Calculated properties

LDA run on YPd5Al2 [I4/mmm], at 20 GPa finished: calculated band gap = 0.00 eV
HSE06 run on CrVTi₃N₅ [No. 160] finished: calculated band gap = 0.00 eV
r2SCAN run on InAuPdZr [No. 216] finished: calculated band gap = 0.00 eV
r2SCAN run on tetragonal TiCaO₃ perovskite, uniaxially strained by -1.5% along [110] finished: calculated band gap = 2.76 eV [measured: unstrained TiCaO3 (perovskite, Pnma): band gap = 3.5 eV (approximate)]
r2SCAN run on AlYBaO₄ [No. 74] finished: calculated band gap = 2.81 eV
EV93 run on Tl₄Sc₂InLuSe₈ [No. 12], at p = 2 GPa finished: calculated band gap = 0.00 eV
HSE06+D3 run on Al₂Te₂S₃ [No. 12], using the Ga₂Te₂S₃ cell parameters finished: calculated band gap = 1.26 eV
r2SCAN run on BeZn4Te5 [I-4], on the lattice of BeCd4Te5 finished: calculated band gap = 1.36 eV
MS-PBEl run on Pb₄S₃Te [No. 12], ε = +1.5% along [100], all other strain components zero finished: calculated band gap = 0.64 eV
optB86b-vdW run on AgScSe₂ [No. 19] finished: calculated band gap = 0.84 eV
HSE06 run on GaIn₄N₅ [No. 87], uniaxially strained by -1.6% along [100] finished: calculated band gap = 1.32 eV [measured: Ga0.2In0.8N (alloy, P63mc): band gap = 0.98 eV (film, 10 K, photoluminescence)]
PBEsol run on SiN2 [Pa-3], -1.2% uniaxial strain along [001] finished: calculated band gap = 5.13 eV
HSE06 run on TaPtSi [Pnma], -0.75% biaxial strain in the (001) plane finished: calculated band gap = 0.00 eV
PBEsol run on PtCu₄Ti₅ [No. 123] finished: calculated band gap = 0.00 eV
RS-DDH run on SnCaCl₄ [No. 12] finished: calculated band gap = 4.68 eV
HSE06 run on Ga₂Al [No. 139] finished: calculated band gap = 0.00 eV